formula, symmetry, functional, modulus of rigidity [GPa], modulus of elasticity in tension [GPa], experimental value
orthorhombic-I HfO₂, #61, r2SCAN meta-GGA, 124, 317, "HfO2 (P21/c): shear modulus 109.2 GPa (powder, sonic resonance at room temperature); HfO2 (monoclinic, P21/c): Young's modulus 240 GPa (298 K)"
orthorhombic Al₂Ca₃Co₅Si₅, #25, r2SCAN meta-GGA, 79, 193, -
Mn4AlGe, Amm2, r2SCAN meta-GGA, 65, 158, -
tetragonal Ba₄Sb₂Te, #122, r2SCAN+rVV10, 19, 48, -
AgBiF4, I41/amd, r2SCAN meta-GGA, 23, 63, -
rhombohedral BCuO₃, #167, r2SCAN meta-GGA, 103, 261, -
alpha-PbO2, Pbcn, r2SCAN meta-GGA, 46, 123, -
rhombohedral Ba₂NiO₁₂Te₃, #166, r2SCAN+U, 51, 130, -